With LDA, we obtain for ordered PdGe₀.₅Si₀.₅ [P2₁] a formation energy per atom of -0.4 eV/atom. Calculations on Co₇Ni [Pmm2] (-1.5% equibiaxial strain in (001)) with r2SCAN yield a lattice parameter along the a axis of 3.941 Å, a b-axis lattice constant of 4.874 Å, a lattice constant c of 4.345 Å, a crystal density of 9.376 g/cm3, a mean nearest-neighbor separation of 2.425 Å and a shortest Ni nearest-neighbour distance of 2.424 Å. With PBE, we obtain for ordered Sn₀.₅Ge₀.₅Te [R3m] a formation energy per atom of -0.2 eV/atom. Calculations on ordered Mg₀.₅Zn₀.₅SnO₂ [I4mm] with PBE+D3(BJ) (remark: doubtful) yield a direction-averaged hole mass mh (harmonic mean) of 1.912 m_0. In experiments on PtCo (P4/mmm), the density is 15.5 g/cm³ (permanent magnet grade). With PBEsol, we obtain for L11 PtCo [R-3m] a crystal density of 16.16 g/cm3, a mean nearest-neighbor separation of 2.622 Å, a lattice parameter along the a axis of 2.664 Å, a lattice constant c of 12.74 Å and an avg. NN distance at the Co site (12 neighbors) of 2.643 Å. When unstrained SiC (P3m1) is measured, the volume is 10.34 Å³/atom (diffraction). With PET-OMat-S (machine-learned potential), we obtain for 33R-silicon carbide (uniaxial strain ∥ [11-20]: +3%) a volume per atom of 11 A^3/atom. Calculations on MnFePtNi9 [P4mm] with revPBE yield a net spin moment of 1.0 μB/atom. Calculations on GeZrO₄ [R-3m] with PBE (remark: doubtful: it includes the strain energy of another functional's geometry) yield a formation energy per atom of -2.1 eV/atom. Measurements on Ag2HgI4 (I-4) find a volume of 36.01 Å³/atom (diffraction). With PET-OMat-S+D3(BJ) (machine-learned potential), we obtain for β-silver mercury iodide a volume per atom of 36 A^3/atom. Calculations on Mg₁₇La₂ [P6₃/mmc] (-3% equibiaxial strain in (11-20)) with PET-MAD-S 1.6 (machine-learned potential) yield a strain energy per atom of 13.54 meV atom⁻¹ and an average in-plane stress (tensile positive) of -3.050 GPa. Calculations on NbMo3N4 [P2/m] with PBEsol (remark: doubtful: it includes the strain energy of another functional's geometry) yield a formation energy per atom of -0.8 eV/atom. In experiments on unstrained TiO2 (P42/mnm), the volume is 10.41 Å³/atom (diffraction). With PET-MAD-S 1.6 (machine-learned potential), we obtain for alpha-PbO2-type titania (-3% equibiaxial strain in (010)) a volume per atom of 10 A^3/atom.